DFT results

cubic RhAsSe [P2_13] (pressure: 10 GPa) was studied in PET-OMat-S (machine-learned potential), where its average volume per atom equals 16.9 A^3/atom. Within r2SCAN meta-GGA, monoclinic VWPt2 [C2/m] is found to have an average volume per atom of 14.7 A^3/atom. orthorhombic ZrTiHf2O8 [Immm] was studied in DFT-LDA, where its average volume per atom equals 11.7 A^3/atom. Na3As-type lithium phosphide was studied in r2SCAN meta-GGA, where its average volume per atom equals 14.5 A^3/atom. Measurements on it find a volume of 14.63 Å³/atom (167 K, diffraction). kawazulite (Bi2Te2Se) was studied in PET-OMat-S+D3(BJ) (machine-learned potential), where its average volume per atom equals 31.6 A^3/atom. monoclinic HfO2 [P21/c] was studied in WC, where its average volume per atom equals 11.4 A^3/atom. As measured, it has a volume of 11.53 Å³/atom (diffraction). Within r2SCAN meta-GGA, monoclinic Cu2Sc2S3Te [C2] is found to have an average volume per atom of 19.8 A^3/atom. Within PET-OMAD-S+D3(BJ) (machine-learned potential), orthorhombic YLuO3 [Pnma] ((001) plane strained biaxially by +3%) is found to have an average volume per atom of 13.5 A^3/atom.